Q: What does HISS give for the (110) surface of Co2Ni2GeSi3 [Fmm2] (8.8 Å film) (remark: doubtful)?
A: The spin polarization around the Fermi energy is 23.36 %.

Q: What does DFT-PBEsol give for a niobium atom occupying a titanium lattice site (Nb<sub>Ti</sub>) (site 3 of 7) in tetragonal Al4 Cu3 Ti7 [P4mm, #99] (14.3% Nb doping)?
A: The electronic DOS in a window of about ±0.4 eV centered on the Fermi energy is 0.898 states/eV per atom.

Task: estimate the hybrid DFT (HSE06) result for a (100)-oriented film of Ni2 Sb1 Zr2 (roughly 10 angstroms thick, using the ordered phase's crystallographic axes, outermost nickel atoms replaced by cobalt).
Answer: electronic DOS in a window of about ±0.2 eV centered on the Fermi energy 0.532 states/eV per atom

Q: What does r2SCAN+rVV10 give for L10 VRh(101) surface (10.8 Å thick) (remark: doubtful: the cells may differ in a second way, such as a distortion that only some of them made, so their differences needn't come from the stated change)?
A: The electronic DOS in a window of about ±0.2 eV centered on the Fermi energy is 0.830 states/eV per atom.

Q: What does DD-RSH-CAM give for an indium atom occupying an yttrium lattice site (In<sub>Y</sub>) in tetragonal Ba1 F1 Se2 Y1 [P4/mmm, #123] (sublattice concentration 1/8)?
A: The calculated maximum gap around the Fermi energy is 2.893 eV and the calculated E<sub>LUMO</sub> − E<sub>HOMO</sub> is 2.893 eV.

Task: estimate the MS-B86bl result for Ni3Fe [P4/nmm].
Answer: electronic DOS in a window of about ±0.4 eV centered on the Fermi energy 0.999 states/eV per atom, spin polarization around the Fermi energy -63.82 % and highest spin magnetic moment among all atomic sites 2.701 μ_B
Experiment gives Ni3Fe (Pm-3m) an ordered moment of 2.75 μB (for Fe, neutron diffraction).

Task: estimate the optB88-vdW result for the (110) surface of Zr2AuAg [P4mm] (7.4 Å film) (remark: doubtful: it includes the strain energy of another functional's geometry).
Answer: E<sub>surf</sub> 1.63 J m⁻²

Q: What does BEEF-vdW give for P substituting for Te (site 3 of 4) in WMo2VTe8 [Pmm2] (1 in 16)?
A: The electronic DOS in a window of about ±0.4 eV centered on the Fermi energy is 0.414 states/eV per atom, the spin polarization around the Fermi energy is -2.88 %, the net magnetic moment of the simulation cell (spin only) is 0.903 μ_B and the highest spin magnetic moment among all atomic sites is 0.599 μ_B.

Task: estimate the DFT-PBEsol result for rhombohedral Au3 K1 Li2 P2 [R-3m, #166] (remark: doubtful: the cell is unstable against strain in DFT).
Answer: second-order elastic constant C<sub>11</sub> 25.51 GPa, second-order elastic constant C<sub>12</sub> 67.59 GPa, second-order elastic constant C<sub>13</sub> 25.60 GPa, second-order elastic constant C<sub>33</sub> 77.78 GPa and second-order elastic constant C<sub>44</sub> 6.57 GPa

Q: What does DD-RSH-CAM give for a nickel atom occupying a boron lattice site (Ni<sub>B</sub>) in w-BN (sublattice concentration 1/36)?
A: The calculated E<sub>LUMO</sub> − E<sub>HOMO</sub> is 4.389 eV, the net magnetic moment of the simulation cell (spin only) is 3 μ_B and the highest spin magnetic moment among all atomic sites is 2.107 μ_B.

Q: What does LC-ωPBE give for orthorhombic Cu1 O3 Si1 [Pmma, #51] (remark: not the ground state)?
A: The calculated E<sub>LUMO</sub> − E<sub>HOMO</sub> is 8.994 eV and the highest spin magnetic moment among all atomic sites is 0.770 μ_B.

Task: estimate the r2SCAN+rVV10 result for tetragonal Ni1 Ti2 W1 [P4/mmm, #123].
Answer: calculated bandgap 0.00 eV